We ran DFT-PBE on lacunar spinel Nb4GaSe8 and found that its cell volume per atom is 22.5 Å³ per atom. In experiments on it, the volume is 21.76 Å³/atom (diffraction).

We ran r2SCAN+U on CdNi3Mn6F20 in P2 (remark: the magnetic order is undecided) and found that its largest atom-resolved magnetic moment is 4.27 μ_B, its J_s is 0.75 T and its lowest energy among non-FM spin configurations, referenced to FM is -22.3 meV per magnetic atom.

When Co4Be3P in Im-3m is calculated with DFT-r2SCAN, the density ρ is 6.98 g/cm3, the energy relative to competing phases is -20 meV atom⁻¹, the cohesive energy is 4.59 eV per atom and the DOS(E_F) is 0.19 per eV per atom.

When germylrubidium in Pnma, No. 62 is calculated with r2SCAN+rVV10, the energy relative to competing phases is -47 meV atom⁻¹.

We ran DFT-r2SCAN on Co6ScLuB4 in P6/mmm, No. 191 and found that its modulus of rigidity (G) is 144 GPa and its Young's modulus E is 356 GPa.

When MnReF6 in R-3 is calculated with r2SCAN+U, the density ρ is 5.31 g/cm3 and the energy relative to competing phases is -51 meV atom⁻¹.

We ran DFT-r2SCAN on GaPr2 in P63/mmc, No. 194 and found that its praseodymium d-band DOS at the Fermi level is 1.46 per eV per Pr atom.

We ran DFT-r2SCAN on Au6BaAs2 in P4/mmm, No. 123 and found that its density ρ is 12.92 g/cm3, its energy relative to competing phases is 65 meV atom⁻¹, its cohesive energy is 3.46 eV per atom and its DOS(E_F) is 0.31 per eV per atom.

We ran DFT-r2SCAN on YbNa3F6 in P21/c, No. 14 and found that its cell volume per atom is 13.7 Å³ per atom.

We ran DFT-HSE06 on zinc aluminum selenide in I-4, No. 82 and found that its calculated band gap is 3.30 eV. When it is measured, the band gap is 3.52 eV (at 13 K, by optical spectroscopy, on a single crystal).

We ran DFT-r2SCAN on Fe4Cu3LiO12 in Im-3, No. 204 and found that its calculated band gap is 0.00 eV.

When Hg5Pd6Mn4B4 in Immm, No. 71 is calculated with DFT-r2SCAN, the cell volume per atom is 13.7 Å³ per atom.